Calculated properties

monoclinic ordered In0.75Ga0.25N in Pm ((010) in-plane biaxial strain of -1%) was studied in GGA-PBEsol, where its volume equals 14.2 Å³/atom. M-type LuTaO4 in C2/c (-0.5% biaxial strain in the (010) plane) was studied in GGA-PBE, where its volume equals 11.9 Å³/atom. Experimentally, unstrained LuTaO4 (P2/c) has a volume of 11.92 Å³/atom (diffraction). Within MACE-MPA-0 (machine-learned potential), tetragonal Al2CuNi2Ir in P-4m2 is found to have a lowest optical-branch frequency at the BZ center (negative for an imaginary mode) of -52.34 cm^-1. rhombohedral MnYbO2 in R-3m was studied in GGA-PBE (remark: not the ground state), where its volume equals 12.0 Å³/atom. Cd2WMoO8 in P2 (+1.2% uniaxial strain along [001]) was studied in GGA-PBEsol, where its longest Mo–neighbour distance in the first coordination sphere equals 1.912 angstrom and its average lateral strain equals -0.438 %. orthorhombic W6Ta in Fmmm (under biaxial strain of +2% in the (010) plane, other dimensions fixed) was studied in SevenNet-l3i5 (machine-learned potential), where its strain-induced change in total energy equals 24.70 meV atom⁻¹ and its avg. in-plane stress (+ = tension) equals 11.45 GPa. Within EAM (force field), L10 FeNi in P4/mmm (-1.5% strain applied along the [001] axis) is found to have a strain-induced change in total energy of 0.729 meV atom⁻¹ and a σ (uniaxial, tension positive) of -1.427 GPa. Within rSCAN, orthorhombic Ca3SO6 in Cmcm (at 2 GPa) is found to have an electron effective mass m* of 0.61 m0. Within GGA-PBE, TiWCN in P3m1 is found to have a net magnetic moment μ of 0.20 μ_B/atom. B2 caesium bromide was studied in r²SCAN, where its electron effective mass m* equals 0.32 m0. orthorhombic Nb8C3N5 in Amm2 (+2.25% strain applied along the [010] axis) was studied in GGA-PBEsol, where its volume equals 11.0 Å³/atom. Within LDA, trigonal Ge2Ga2Se5 in P-3m1 (remark: without LO-TO splitting) is found to have a highest optical phonon frequency at Γ of 234 cm^-1. tetragonal ordered Hf0.5Zr0.5O2 in P-4m2 was studied in HSE, where its computed band-gap energy equals 5.92 eV. Within SevenNet-l3i5 (machine-learned potential), rhombohedral AuCuO2 in R-3m is found to have a volume of 14.5 Å³/atom. Within GGA-PBE, MgEu in Pm-3m (-3% uniaxial strain along [001]) is found to have a net magnetic moment μ of 3.58 μ_B/atom. tetragonal Re3Mo in I4/mmm was studied in MACE-MPA-0 (machine-learned potential), where its relative total energy (Pmm2 phase taken as zero) equals 19.96 meV atom⁻¹. TiGeSi2O8 in P3m1 was studied in r2SCAN+rVV10 (remark: doubtful), where its electron effective mass m* equals 5.01 m0. Within r²SCAN, TiZrO4 in R-3m is found to have a computed band-gap energy of 1.93 eV. As measured, TiZrO4 (alloy, Pbcn) has a band gap of 3.65 eV (diffuse reflectance at room temperature). Within rev-vdW-DF2, orthorhombic AlB2N3 in Cmcm is found to have an electron effective mass m* of 0.59 m0. trigonal Zn2CdSe3 in P3m1 was studied in PET-OMAD-S (machine-learned potential), where its bulk modulus equals 57 GPa. Within PET-OMAD-S (machine-learned potential), corundum-type indium sesquioxide in R-3c is found to have a lowest optical-branch frequency at the BZ center (negative for an imaginary mode) of 121.0 cm^-1. Within HSE06@PBE, cubic perovskite strontium hafnium oxide (at 4 GPa) is found to have a computed band-gap energy of 5.56 eV. In the lab, SrHfO3 (cubic perovskite, Pm-3m) at ambient pressure shows a band gap of 6.1 eV. monoclinic Ti2W2S7Se in Pm was studied in rev-vdW-DF2 (remark: doubtful: it includes the strain energy of another functional's geometry), where its formation enthalpy equals -1.04 eV/atom. tetragonal GaYN2 in P4/mmm was studied in PW91, where its computed band-gap energy equals 0.00 eV.